DFT results

Formula	Space group	System	Functional	Remark	Result	expt.
epsilon-FeSi	-	-	PBE0	-	calculated widest band gap in the vicinity of the Fermi level 2.041 eV; calculated highest occupied to lowest unoccupied eigenvalue gap 2.041 eV	band gap = 0.06 eV (B20 cubic chiral, single crystal, electrical resistivity)
ordered Ga0.25Al0.75Sb	R3m	(11-20) facet, slab thickness = 6.5 Å	GGA-PBEsol	-	E_surf 0.64 J/m2	-
Lu2AlGaB8	Amm2	neutral Ga antisite on the B site (site 2 of 5), relative to the pure elements, supercell of 24 atoms	r2SCAN+SOC	doubtful: it includes the strain energy of another functional's geometry	formation enthalpy 3.93 eV	-
ordered Ge0.25Si0.75	Pmn21	(100) facet, 7.8 Å layer with hydrogen surface passivation	GGA-PBE	-	ionization potential 4.70 eV	-
MnP-type ZrTe	Pnma	(100) surface, 14.8 Å film	GGA-PBE	-	work function φ 4.51 eV	-
CdSn2O3	C2/m	F on the O site (next to 1 Cd and 3 Sn), site fraction 1/18	r2SCAN+rVV10	doubtful: it includes the strain energy of another functional's geometry	ΔE_sub 0.10 eV	-
Al4AsP3	P63mc	-	GGA-PBEsol	-	E_f -0.53 eV atom⁻¹	-
ordered Sc0.5In0.5N	R-3m	(10-10) facet, slab thickness = 4.7 Å	GGA-PBEsol	-	E_surf 2.47 J/m2	-
beta-Si3N4	-	(0001) facet, slab thickness = 7.3 Å	PBE0@PBE	-	electron affinity 2.98 eV	Si3N4 (amorphous): electron affinity = 2.1 eV
Sn7S2Se5	C2/m	(110) facet, slab thickness = 8.1 Å	GGA-PBEsol	-	average nearest-neighbor distance 2.677 Å; extent of the slab's atomic coordinates along the surface normal 7.106 Å; shortest interatomic distance 2.584 Å	-
MgHgSe2	R3m	P substituting for Se (next to 1 Hg and 3 Mg), 1 in 14	SCAN	doubtful: it includes the strain energy of another functional's geometry	ΔE_sub 2.41 eV	-
Au2InGa2	-	(0001) film, about 13 Å thick (on the ordered crystal's own axes), with Sn for the outermost Ga	r2SCAN meta-GGA	-	average DOS within approximately ±0.2 eV of the Fermi level 0.527 states/eV per atom	-